[optB88-vdW] FeIr3Ga2 (P4/mmm): net spin moment = 0.67 μB per atom
[PBEsol] NiVO4 (C2/m), (001) surface, 12.0 Å film: net spin moment = 0.09 μB per atom
[MS1] MnCoPtGa (F-43m), (110) face, film thickness 8.4 Å: net spin moment = 1.34 μB per atom
[TASK] CuNiO2 (C2/m) (remark: doubtful): net spin moment = 0.25 μB per atom
[PBEsol+SOC] Fe4Zn3, (001) slab, thickness ≈ 10 Å, indexed as {100} in the underlying cubic cell: net spin moment = 1.04 μB per atom
[mTASK] HoH3O3 (P63/m): net spin moment = 0.57 μB per atom [measured: saturation moment per atom 1.086 μB (single crystal, along c, saturation magnetization in fields up to 14 kG)]
[HSEsol] cotunnite-type MnF2 (Pnma), (001) surface, 13.7 Å film (remark: not the ground state): net spin moment = 1.67 μB per atom
[LDA] W3Fe4Ga (Pmmm) (remark: doubtful: the run may have ended in a false, metastable or unconverged electronic or spin state): net spin moment = 0.00 μB per atom